Crystal  Symmetry  measured  Method  Remark  Theoretical electronic band gap [eV]
LaCu3O6  I4_1/a, no. 88  -  DFT-r2SCAN  -  0.94
Y8Si  Cmcm, no. 63  -  DFT-r2SCAN  -  0.00
CaMnAl2O6  P2_1/c, no. 14  -  r2SCAN+U  -  2.29
Ge2MoO7  P21/c  -  r2SCAN+rVV10  -  1.29
BaCoGaN2  P21  -  DFT-r2SCAN  -  0.49
TeO2  P42/mnm  TeO2 (P43212): band gap 3.69 eV (powder, 295 K, diffuse reflectance)  DFT-r2SCAN  -  0.00
barium tellurite  P2_1/m, no. 11  band gap 3.7 eV (powder, diffuse reflectance)  DFT-HSE06  -  3.89
low cristobalite (silicon dioxide)  -  SiO2 (phase not stated): band gap 8.6 eV (bulk)  PBE0  -  8.17
(NO2)2Zr4(NO3)(PO4)2(OH)F10  P1, no. 1  -  GW (G₀W₀@HSE06)  -  7.66
Pd2MnIn  Fm-3m  -  DFT-r2SCAN  -  0.00
TbSn3Bi5  P4/nmm, no. 129  -  r2SCAN+rVV10  4f levels left out  0.00
Tl2InTaS5  P-1, no. 2  -  DFT-r2SCAN  -  1.12
FrK2As  Fm-3m, no. 225  -  DFT-HSE06  -  1.14
MoTcO5  C2/c, no. 15  -  DFT-HSE06  -  1.16
YRhWO6  P2_1, no. 4  -  DFT-r2SCAN  -  1.64
Bi3InTe6  P-3m1, no. 164  -  r2SCAN+rVV10  -  0.00
Cs3KLiInSn3  Cc  -  DFT-HSE06  -  1.18
GdCo4B  P6/mmm, no. 191  -  DFT-r2SCAN  -  0.00
cubic rubidium hexaiodotellurate  -  Rb2TeI6 (P4/mnc): optical gap 1.43 eV (optical)  DFT-HSE06  -  1.71
BiSb2Se5  P2_1/m, no. 11  -  r2SCAN+rVV10  -  0.80
CaTcO3  R-3c, no. 167  -  DFT-HSE06  -  2.68
YAl3S6  Ibam, no. 72  -  DFT-r2SCAN  -  2.99
YMn3O5  P63/mmc  -  r2SCANh  -  1.45
α-Bi5O7I  -  band gap 2.59 eV (orthorhombic, powder, UV-Vis diffuse reflectance)  DD-r2SCANH with spin-orbit coupling  -  3.63
Y2Zr5O13  P1, no. 1  -  DFT-HSE06  -  5.54
MnAl3Ge  Imm2, no. 44  -  DFT-r2SCAN  -  0.00
Mn2HfSe4  C2/c, no. 15  -  r2SCAN+rVV10  -  0.89
Al2(CN2)3  R-3c, no. 167  -  DFT-HSE06  -  4.18
NiMo2O7  I4_1/amd, no. 141  -  r2SCAN+U+rVV10  -  1.67
B5O3N3  Cc, no. 9  -  DFT-r2SCAN  -  4.97
Ba8Se5S2  I4/mmm, no. 139  -  r2SCANh  -  0.18
Cd3BeCr8S16  P63mc  -  DFT-HSE06  -  1.86